First-principles data

AlGaNP (space group Pmm2, No. 25), uniaxial strain ε = +0.5% along [100] by PBE → volume 16 Å³ per atom
AlN (space group Fm-3m, No. 225) by PBEsol → volume 8 Å³ per atom; vs observed: AlN (P63mc): volume = 10.43 Å³/atom (diffraction)
rock-salt SnSe (space group Fm-3m, No. 225) by PET-OMat-S (machine-learned potential) → volume 28 Å³ per atom; vs observed: volume = 27.27 Å³/atom (diffraction)
SnKCsCl6 (space group I-4m2, No. 119) by MACE-MPA-0 (machine-learned potential) → volume 32 Å³ per atom
CuInSe2 (space group P-4m2), +3% uniaxial strain along [001] by PBE → volume 26 Å³ per atom; vs observed: unstrained CuInSe2 (I-42d): volume = 24.26 Å³/atom (diffraction)
Ni2Cu3 (space group C2/m), -1.2% biaxial strain in the (001) plane by EAM (force field) → volume 12 Å³ per atom
ordered Sc0.25In0.75N (space group P3m1, No. 156) by r²SCAN → volume 15 Å³ per atom
Si2GeC (space group P6_3mc, No. 186), under biaxial strain of +4.5% in the (0001) plane by LDA → volume 16 Å³ per atom
Ti2CS2 (space group I4/mmm, No. 139), 6 GPa by PBEsol+D3(BJ)-ATM → volume 14 Å³ per atom
Ti3Pt3GeSi2 (space group P-62m) by PBEsol → volume 15 Å³ per atom
VTiBe4 (space group F-43m, No. 216), under biaxial strain of +0.8% in the (110) plane by PBEsol → volume 10 Å³ per atom
Hf2BiLiO6 (space group I-42m, No. 121), 16 GPa by CHGNet 0.3.0 (machine-learned potential) → volume 12 Å³ per atom
Nb2Ta2CN3 (space group I4/mmm, No. 139) by PBEsol → volume 11 Å³ per atom
ordered Hg0.5Cd0.5Se (space group P3m1, No. 156), 3 GPa by Stillinger-Weber (force field) → volume 26 Å³ per atom
Ag3CuIn8 (space group C222) by PBE+D3(BJ) → volume 21 Å³ per atom
BiHg3 (space group Fm-3m, No. 225) by LDA → volume 24 Å³ per atom
ordered Sn0.5Si0.5O2 (space group C2, No. 5) by optB88-vdW → volume 17 Å³ per atom
PbSnS2 (space group Cm), -1.5% biaxial strain in the (010) plane by PET-MAD-S 1.6 (machine-learned potential) → volume 25 Å³ per atom
zinc-blende InAs (space group F-43m, No. 216), under biaxial strain of +0.75% in the (110) plane by r²SCAN → volume 29 Å³ per atom; vs observed: unstrained InAs (F-43m): volume = 27.79 Å³/atom (diffraction)
GaYO3 (space group R-3, No. 148), ordering with R-3 symmetry, 71% of pairs unlike by MACE-MPA-0 (machine-learned potential) → volume 12 Å³ per atom
TiWN2 (space group P-6m2) by PBE → volume 10 Å³ per atom
GaInAsSb (space group R3m, No. 160), uniaxial strain ε = -0.75% along [11-20] by PBEsol → volume 28 Å³ per atom
WS2 (space group R3m, No. 160), 3 GPa by rev-vdW-DF2 → volume 17 Å³ per atom; vs observed: WS2 (R3m) at ambient pressure: volume = 17.74 Å³/atom (diffraction)
TiWAs2 (space group Imm2) by PBEsol → volume 16 Å³ per atom
AlKF4 (space group I-4m2, No. 119) by PET-MAD-S 1.6 (machine-learned potential) → volume 15 Å³ per atom; vs observed: AlKF4 (P4/mbm): volume = 13.05 Å³/atom (diffraction)
Sn5SiGe6 (space group P3m1), +3% biaxial strain in the (11-20) plane by PET-OMat-S (machine-learned potential) → volume 30 Å³ per atom
RuO2 (space group Pa-3, No. 205) by r²SCAN → volume 9 Å³ per atom; vs observed: RuO2 (P42/mnm): volume = 10.45 Å³/atom (diffraction)
FeNiAsBr (space group P3m1) by MACE-MPA-0 (machine-learned potential) → volume 19 Å³ per atom
w-InN by PW91 → volume 16 Å³ per atom; vs observed: volume = 15.39 Å³/atom (diffraction)
Rb3Cl2Br (space group P-6m2) by PBE → volume 39 Å³ per atom
Al2LuLaO6 (space group Fm-3m, No. 225) by PBEsol → volume 10 Å³ per atom
ZrTi2HfO8 (space group Pmmm, No. 47) by PBEsol → volume 11 Å³ per atom